Computed values

Compound; Symmetry; System; Functional; B_0 [GPa]; lab value
Bi2O3; Iba2; -; r2SCAN+rVV10; 38; Bi2O3 (alpha, monoclinic, P21/c): bulk modulus 85.4 GPa (powder, 300 K, high-pressure synchrotron XRD)
TiVAl6; P4/mmm; -; GGA-PBE; 113; -
InSb; -; -; r²SCAN; 43; bulk modulus 47 GPa (zincblende)
Co5EuP3; #63; -; GGA-PBE; 174; -
pseudobrookite-type MgO5Ti2; -; -; r2SCAN+U; 177; bulk modulus 167 GPa (single crystal, high-pressure single-crystal X-ray diffraction to 8 GPa)
θ-Ni2Si; -; -; r²SCAN; 228; Ni2Si (Pbnm, Pnma): bulk modulus 147 GPa (third-order Birch-Murnaghan fit to 75 GPa, X-ray diffraction)
N5Ta4U; #194; -; r²SCAN; 274; -
In4Ir2PtSr; #123; -; r²SCAN; 106; -
Be4CeN4; #87; -; GGA-PBE; 198; -
ClIn; #225; -; r2SCAN+rVV10; 24; -
BeO2Zn; #33; -; GGA-PBE; 165; -
As2CdO6; #162; -; GGA-PBE; 128; -
CuAl2-type BCr2; -; -; r²SCAN; 314; -
NZr; #194; no spin; r²SCAN; 256; NZr (Fm-3m): bulk modulus 248 GPa
huanzalaite (MgO4W); -; -; r2SCAN+U; 150; bulk modulus 144 GPa (single crystal, high-pressure single-crystal diffraction of Macavei and Schulz)
B8BaC; #123; -; GGA-PBE; 152; -
B3LaO6; #9; -; r²SCAN; 182; -
LuBiO4; P-1; -; r²SCAN; 112; -
HNi2Zr2; #6; -; r²SCAN; 147; -
AuLaSb2; #129; -; r2SCAN+rVV10; 73; -
Li4Pd2SiSn; #115; -; r²SCAN; 79; -
Sc2NiSi2; Immm; -; r²SCAN; 123; -
Ni2Si2U; #129; -; r²SCAN; 155; -
CuSiTi; #62; -; GGA-PBE; 150; -